First-principles data

Experimentally, WTe2 (Pmn21) has a Debye temperature of 134 K (from the heat capacity). With r2SCAN+rVV10, we obtain for rhombohedral WTe2 (tungsten telluride) in R3m a maximum phonon frequency of 247 1/cm, a maximum ωLO(Γ) of 246 1/cm, an average phonon wavenumber of 145 1/cm, a Debye temperature from the mean lattice vibrational frequency of 278 K, a max. phononic bandgap width of 16 1/cm and a zero-point energy correction of 27.0 meV/atom.
With r2SCAN, we obtain for monoclinic calcium iron nitride (Ca2FeN2) in C2/m a maximum phonon frequency of 681 1/cm, a maximum ωLO(Γ) of 681 1/cm, an average phonon wavenumber of 307 1/cm, a Debye temperature from the mean lattice vibrational frequency of 589 K, a max. phononic bandgap width of 75 1/cm and a zero-point energy correction of 57.1 meV/atom.
With r2SCAN+rVV10, we obtain for monoclinic ordered ZnSnAs1.5P0.5 in C2 a maximum phonon frequency of 336 1/cm, a maximum ωLO(Γ) of 336 1/cm, an average phonon wavenumber of 174 1/cm, a Debye temperature from the mean lattice vibrational frequency of 335 K, a max. phononic bandgap width of 75 1/cm and a zero-point energy correction of 32.4 meV/atom.
Calculations on orthorhombic TbBS3 in Pna21 with r2SCAN yield a maximum phonon frequency of 900 1/cm, a maximum ωLO(Γ) of 900 1/cm, an average phonon wavenumber of 300 1/cm, a Debye temperature from the mean lattice vibrational frequency of 575 K, a max. phononic bandgap width of 342 1/cm and a zero-point energy correction of 55.8 meV/atom.